## NaAg$_2$AlF$_6$ [Fm$\bar{3}$m]
HSE06 results
volume: 13 Å³/atom

## ordered Hf$_{0.5}$Zr$_{0.5}$Ga [C2]
r2SCAN results
volume: 19 Å³/atom

## Sc$_4$RhCo$_2$Hg [R$\bar{3}$m]
PET-OMat-S (machine-learned potential) results
remark: without LO-TO splitting
top optical phonon: 253 cm-1

## ordered Sr$_{0.5}$Ca$_{0.5}$CuF$_4$ [I422]
SevenNet-0 (machine-learned potential) results
energy of formation: -2.7 eV/atom

## α-Ta$_2$C
rev-vdW-DF2 results
volume: 14 Å³/atom
observed: volume = 13.77 Å³/atom (293 K, diffraction)

## KSbF$_6$ [R$\bar{3}$]
PBEsol results
elastic constant C33: 24.68 GPa
elastic constant C44: 6.50 GPa
Poisson's ratio (Hill average): 0.295
longitudinal speed of sound in a polycrystal: 2.471 km/s
transverse speed of sound in a polycrystal: 1.332 km/s
elastic Debye temperature: 177.0 K

## ordered Ga$_{0.4}$Sc$_{0.6}$N [C2/m], +1% biaxial strain in the (010) plane
PET-OMat-S (machine-learned potential) results
energy relative to the unstrained cell: 2.481 meV/atom
mean in-plane stress, positive in tension: 3.543 GPa

## Cu$_4$AgGa [Cmmm]
GAM results
volume: 14 Å³/atom

## HgSiCl$_6$ [R$\bar{3}$]
r²SCAN-L results
energy of formation: -0.9 eV/atom

## Al2SSe2 [I41md], -3.6% uniaxial strain along [110]
HSE06+BSE results
refractive index at 589 nm with excitons: 2.370

## BeZnSi$_2$As$_4$ [I$\bar{4}$2m]
PBEsol+D3 results
mean electron mass: 0.16 m_e

## AuCrS2 [P2/c]
PET-OMat-S (machine-learned potential) results
remark: not the ground state; without LO-TO splitting
top optical phonon: 380 cm-1

## Ca2Ir4InGe3 [P-4m2], -2.4% uniaxial strain along [001]
r²SCAN+D3(BJ) results
density of states within about 0.2 eV of the Fermi level: 0.409 states/eV per atom
energy relative to the unstrained cell: 3.249 meV/atom
uniaxial stress, positive in tension: -2.562 GPa

## AuPd4In [Cmmm]
AM05 results
density of states within about 0.2 eV of the Fermi level: 0.448 states/eV per atom

## ordered AgIn$_{0.5}$Ga$_{0.5}$Te$_2$ [I$\bar{4}$2m]
SCAN+rVV10 results
theoretical band gap: 0.0 eV
observed: AgIn0.5Ga0.5Te2 (alloy, I-42d): band gap = 1.14 eV (film, optical absorption)

## 1T-Sc$_2$CCl$_2$ [P$\bar{3}$m1]
LDA results
bulk modulus: 51 GPa

## BaAg$_2$Sn$_3$ [P6/mmm]
PBEsol results
volume: 26 Å³/atom

## orthorhombic Cr$_2$B, +4.5% uniaxial strain along [100], other dimensions held
HSE06 results
density of states within about 0.4 eV of the Fermi level: 0.490 states/eV per atom
energy relative to the unstrained cell: 31.70 meV/atom
uniaxial stress, positive in tension: 23.49 GPa

## ordered In$_{4.5}$Ga$_{0.5}$Pb [P4/mmm], +1% biaxial strain in the (010) plane
r2SCAN results
remark: doubtful: the k-mesh, or the interpolation on it, may be too coarse
energy relative to the unstrained cell: 1.003 meV/atom
mean in-plane stress, positive in tension: 0.511 GPa

## BaRuN$_3$ [Cmcm]
r2SCAN results
volume: 16 Å³/atom

## GeSn3S6Te2 [P3m1], +3.38% shear strain between [11-20] and [1-100]
r²SCAN+D3(BJ) results
mean distance to the nearest neighbour: 2.584 Å
shortest distance from Ge to its first shell of neighbours: 2.447 Å
longest distance from Ge to its first shell of neighbours: 2.567 Å

## Ni$_5$GaP [P4/mmm], on the lattice of Pd5GaP
r2SCAN results
elastic constant C33: 73.41 GPa
elastic constant C44: 29.34 GPa
Poisson's ratio (Hill average): 0.128
longitudinal speed of sound in a polycrystal: 3.503 km/s
transverse speed of sound in a polycrystal: 2.288 km/s
elastic Debye temperature: 304.4 K

## YbMnIn$_5$ [P4/mmm]
r²SCAN+SOC results
remark: 4f moments left out
net moment: 0.5 μB/atom

## Ga$_5$NP$_2$As$_2$ [R3m]
r2SCAN results
volume: 19 Å³/atom

## Mo6SnGa [P4/mmm]
PET-MAD-S 1.6 (machine-learned potential) results
bulk modulus: 198 GPa

## In$_2$B$_3$N$_5$ [I$\bar{4}$m2], at 2 GPa
HSE06 results
mean electron mass: 0.31 m_e

## CrB$_3$ [R$\bar{3}$m]
r2SCAN results
theoretical band gap: 0.0 eV

## trigonal BaYO6I [P312, no. 149]
r2SCAN results
energy of formation: -2.2 eV/atom

## AlB2N2P [P3m1], at 4 GPa
HSE06 results
change in volume: -1.746 %

## hcp Ru [P63/mmc], +0.8% biaxial strain in the (0001) plane
GFN1-xTB (tight binding) results
lowest optical phonon at the zone centre (negative if imaginary): 155.9 cm⁻¹

## CeCoNiP$_2$ [P4/nmm]
SevenNet-l3i5 (machine-learned potential) results
volume: 15 Å³/atom

## VSCl [C2/m], -2.4% uniaxial strain along [010], other dimensions held
rev-vdW-DF2 results
remark: doubtful: the average over energy may be far from the value at the Fermi level itself, and can even change the other way
density of states within about 0.2 eV of the Fermi level: 0.664 states/eV per atom